DFT results

Cd9Te7Se2 (F-43m) by r²SCAN+rVV10 -> volumetric mass density 5.75 g/cm^3, decomposition energy ΔE_d (compound minus competing phases) 53 meV per atom, cohesive energy E_c 2.45 eV per atom
BaPtAs (P213) by r²SCAN -> magnetic moment 0.00 μB per atom
Nb(SeO3)F3(0001) slab (R-3) by r²SCAN+rVV10 -> VBM depth below vacuum 9.28 eV
CsCl-type RhZn by r²SCAN -> shear modulus G 84 GPa, E-modulus 220 GPa
Ca2AuBi (Fm-3m) by r²SCAN -> ΔE_f -0.93 eV per atom
Y7CuIr16O48 (P31m) by r²SCAN -> ΔE_f -1.53 eV per atom
Cs2MgAlGe2 (P-4m2) by r²SCAN -> cell volume per atom 31.5 Å3/atom
CsRbBa2Hf2Ta2O12 (P-4m2) by r²SCAN -> computed VBM–CBM gap 3.32 eV
Ga4GeSb2Se (I-42m) by r²SCAN+rVV10 -> bulk modulus K 58 GPa
La6Cu5Sb8(211) slab (P2221) by r²SCAN -> γ_surf 0.90 J/m²
W(AsO3)(AsO4) (P213) by r²SCAN+U -> shear modulus G 25 GPa, E-modulus 66 GPa
Ca5V3O12(OH) (P63) by r²SCAN+U -> volumetric mass density 3.22 g/cm^3; vs expt.: Ca5V3O12(OH) (apatite, P63/m): density = 3.204 g/cm³ (X-ray density, from lattice parameters)
Sr3Al2O5Te (P4/mmm), H_i center by r²SCAN, against HSE06's band edges -> donor energy level below the bottom of the conduction band 1.31 eV, acceptor CTL w.r.t. VBM 0.19 eV, deepest defect transition level, from the nearer of the VBM and CBM 0.19 eV, formation energy of H_i⁺ at the VBM 1.38 eV
NiTh2N3 (Immm) by r²SCAN+rVV10 -> volumetric mass density 11.07 g/cm^3, decomposition energy ΔE_d (compound minus competing phases) -4 meV per atom, cohesive energy E_c 6.84 eV per atom, density of states at the Fermi level 0.18 per eV per atom
BaSrIr(0001) slab (R-3m) by r²SCAN+rVV10 -> work function Φ 2.24 eV
RaO (Fm-3m) by r²SCAN -> magnetic moment 0.00 μB per atom
Ni8OSe15 (Cm) by r²SCAN -> decomposition energy ΔE_d (compound minus competing phases) 64 meV per atom
Bi7Ni4AsO24 (P2/c) by r²SCAN+U -> cell volume per atom 12.2 Å3/atom
LuSiBO5 (P21/c) by r²SCAN -> cell volume per atom 10.3 Å3/atom
SrCaPb2O6 (R3) by r²SCAN -> bulk modulus K 110 GPa
HfAu (Cmcm) by r²SCAN -> computed VBM–CBM gap 0.00 eV
KBa3Sb2BO3 (P-6m2) by HSE -> cell volume per atom 27.1 Å3/atom
Ti3B16O6N16 (P-3) by r²SCAN -> cell volume per atom 10.0 Å3/atom
CuS (P-3m1) by r²SCAN -> cell volume per atom 16.9 Å3/atom; vs expt.: CuS (P63/mmc): volume = 16.82 Å³/atom (55 K, diffraction)
CsPt8Si8 (I41/a) by r²SCAN -> shear modulus G 57 GPa, E-modulus 148 GPa
AlPS4 (P21/c) by r²SCAN+rVV10 -> volumetric mass density 2.12 g/cm^3, decomposition energy ΔE_d (compound minus competing phases) 28 meV per atom, cohesive energy E_c 3.92 eV per atom
ZrCl2 (P-1) by r²SCAN+rVV10 -> ΔE_f -1.96 eV per atom; vs expt.: ZrCl2 (phase not stated): formation enthalpy = -502 kJ/mol (298.15 K)
Mg7Cd7Zn13SnTe28 (C2) by HSEsol -> computed VBM–CBM gap 1.45 eV
Sc6Mg6ReAu11Sn12 (Pm), (100) surface by RPBE -> E_ads(H) from RPBE -0.60 eV, E_ads(S) from RPBE -1.78 eV, hydrogen adsorption energy minus sulfur adsorption energy calculated with the RPBE functional 1.18 eV
MnNiP (Pnma) by r²SCAN -> shear modulus G 76 GPa, E-modulus 193 GPa
Be4PaN4 (P4/nbm) by HSE -> computed direct band gap 1.75 eV
CsBa6HfRu4O18 (P-3m1) by r²SCAN+rVV10 -> shear modulus G 42 GPa, E-modulus 106 GPa